With GGA-PBEsol, we obtain for TiSi<sub>2</sub>C<sub>3</sub> [P3m1, No. 156] (10 GPa) a volume per atom of 10.2 Å3/atom.

Calculations on Sn<sub>3</sub>Au<sub>7</sub>Pd<sub>2</sub> [P3m1, No. 156] with PET-OMat-S (machine-learned potential) yield a volume per atom of 18.9 Å3/atom.

Calculations on ordered Ge<sub>0.2</sub>Si<sub>0.8</sub> [R-3m, No. 166] (-1.5% uniaxial strain parallel to [1-100]) with GGA-PBE yield a volume per atom of 20.8 Å3/atom.

With PET-OMAD-S (machine-learned potential), we obtain for Li6MgCl8 [Fm-3m] a volume per atom of 17.6 Å3/atom.

When unstrained WLa2O6 (Pmn21) is measured, the volume is 15.04 Å³/atom (298 K, diffraction). Calculations on WLa<sub>2</sub>O<sub>6</sub> [P2<sub>1</sub>2<sub>1</sub>2<sub>1</sub>, No. 19] (+1% uniaxial strain parallel to [010]) with r²SCAN yield a volume per atom of 14.9 Å3/atom.

When PbMgLi2 (Fm-3m) is measured, the volume is 19.49 Å³/atom (diffraction). Calculations on PbMgLi<sub>2</sub> [Fm-3m, No. 225] with revPBE yield a volume per atom of 20.8 Å3/atom.

Calculations on K3Mo2OBr10 [I4/mmm] with GGA-PBE yield a volume per atom of 33.0 Å3/atom.

With GGA-PBEsol, we obtain for Sn<sub>3</sub>HfS<sub>8</sub> [R-3m, No. 166] ((0001) in-plane biaxial strain of +0.5%) a volume per atom of 23.1 Å3/atom.

Calculations on Ti3NbO8 [P2/m] (-3% biaxial strain in the (100) plane) with SevenNet-l3i5 (machine-learned potential) yield a volume per atom of 10.8 Å3/atom.

With MACE-MPA-0 (machine-learned potential), we obtain for Mg<sub>3</sub>BeO<sub>4</sub> [Cm, No. 8] a volume per atom of 10.9 Å3/atom.

Calculations on Sc2InHf2N5 [R-3m] (+2% uniaxial strain along [11-20]) with GGA-PBE yield a volume per atom of 13.3 Å3/atom.

With PET-OMat-S (machine-learned potential), we obtain for Ga<sub>2</sub>PbH<sub>2</sub> [P-3m1, No. 164] a volume per atom of 16.3 Å3/atom.